Calculated properties

Calculations on cubic MnV₂O₄ with vdW-DF3-opt2 yield a calculated bandgap energy of 0.00 eV.

With DD-r2SCANH with spin-orbit coupling, we obtain for La₃LuSe₆ (space group Pnnm) (structure relaxed with r2SCAN+rVV10) a calculated bandgap energy of 1.23 eV. When it is measured, the band gap is 1.26 eV (powder, diffuse reflectance).